First-principles data

Experiment gives LaScO3 (Pnma) a band gap of 6.0 eV (onset of optical conductivity). DFT (LDA) gives orthorhombic perovskite LaScO3 a theoretical band gap of 4.07 eV. DFT (LDA) predicts that Sc3Al (P63/mmc, no. 194) has a theoretical band gap of 0.00 eV. DFT (PBEsol) predicts that ScInO3 (R32) has a theoretical band gap of 2.67 eV. HSEsol gives AuTlI4 (P21/c, no. 14) a theoretical band gap of 0.70 eV. PBE0@PBE gives a (001)-oriented Li4NH surface (I41/a, no. 88) (4.9 Å thick) a theoretical band gap of 2.67 eV. PBE+D4 gives AlBNP (P-6m2, no. 187) a theoretical band gap of 0.15 eV. DFT (r2SCAN) gives Ti2Co3Ga (P63/mmc) a theoretical band gap of 0.00 eV. Experimentally, AlN (F-43m) has a band gap of 5.34 eV (zinc blende, indirect). HSE06+D3(BJ) gives AlN (F-43m) a theoretical band gap of 4.57 eV. In the lab, bulk BN (hexagonal, P63/mmc) shows a band gap of 5.96 eV (indirect). DFT (PBE) gives a (11-20)-oriented wurtzite BN surface (5.1 Å thick) a theoretical band gap of 3.93 eV. In experiments on Bi2Se3 (tetradymite-type layered, R-3m), the optical gap is 0.63 eV (few layers, film, 3 layers, optical absorption). r2SCAN+D4 gives a nanosheet of rhombohedral Bi2Se3 (R-3m, no. 166) (3-layer) a theoretical band gap of 0.62 eV. LDA (VWN) gives Sc3In2N5 (C2/m) a theoretical band gap of 1.12 eV. As measured, bulk Ga2O3 (α, corundum, R-3c) has a band gap of 5.1 eV. GLLB-SC predicts that a (0001)-oriented corundum-type Ga2O3 surface (4.5 Å thick) has a theoretical band gap of 5.19 eV. hybrid DFT (HSE06) gives a (010) slab of Cd2SnO4 (~10 Å thick, outermost Cd replaced by Zn) a theoretical band gap of 2.54 eV. BLYP gives CoNi4Al2Si3 (Amm2, no. 38) a theoretical band gap of 0.00 eV. DFT (PBEsol) predicts that a (11-20)-oriented TiNiSi4 surface (R-3m, no. 166) (5.5 Å thick) has a theoretical band gap of 0.00 eV. revPBE gives ordered AlP0.5As0.25Sb0.25 (R3m, no. 160) a theoretical band gap of 0.38 eV. PBE+D3(BJ) predicts that a nanosheet of ordered W0.5Mo0.5S1.5Te0.5 (Pmn21, no. 31) (2-layer) has a theoretical band gap of 0.65 eV. rev-vdW-DF2 predicts that Cd3S2Se (P3m1, no. 156) has a theoretical band gap of 0.53 eV. DFT (PBE) predicts that a (100) film of HfO2 (about 7 Å thick) has a theoretical band gap of 3.72 eV. HSE06@PBE predicts that a sheet of InGaSe2 (P63mc) (1 layer) has a theoretical band gap of 2.34 eV. DFT (LDA) gives BSb (Fmm2) (remark: doubtful: the cell's symmetry or starting geometry may have kept it from a lower structure) a theoretical band gap of 0.00 eV. MS2 gives LiSbTe2 (R-3m) a theoretical band gap of 0.77 eV. hybrid DFT (HSE06) gives Al5P4As (R3m) a theoretical band gap of 2.02 eV. DFT (PBE) predicts that a (001)-oriented CuZnS4 surface (P21/c, no. 14) (8.9 Å thick) has a theoretical band gap of 0.00 eV. WC predicts that a (100)-oriented ordered CdSe0.5Te0.5 surface (P4/nmm, no. 129) (4.2 Å thick) has a theoretical band gap of 0.74 eV. HSE06@PBE predicts that a (010)-oriented ordered In0.6Al0.2Ga0.2P surface (Cm, no. 8) (8.1 Å thick) has a theoretical band gap of 1.95 eV. When bulk CsI3 (Pnma) is measured, the band gap is 1.79 eV (single crystal). SCAN predicts that the (010) surface of CsI3 (Pnma) (6.8 Å film) has a theoretical band gap of 2.22 eV. In the lab, PbCO3 (Pnma) shows a band gap of 4.4 eV. HSE06@PBE predicts that cerussite (PbCO3) has a theoretical band gap of 4.54 eV. PW91 predicts that a (110)-oriented TaWMo2 surface (Fm-3m, no. 225) (9.1 Å thick) has a theoretical band gap of 0.00 eV. DFT (r2SCAN) gives the (101) surface of Bi2O2Se (I4/mmm) (7.5 Å film) a theoretical band gap of 2.06 eV. In the lab, bulk Sn (α, Fd-3m) shows a band gap of 0.0 eV (0 K). DFT (PBEsol) gives the (110) surface of Sn (Ia-3) (5.6 Å film, hydrogen-capped) a theoretical band gap of 0.94 eV. Experiment gives AlAs (F-43m) a band gap of 2.16 eV (approximate). DFT (LDA) predicts that B3 AlAs has a theoretical band gap of 1.47 eV.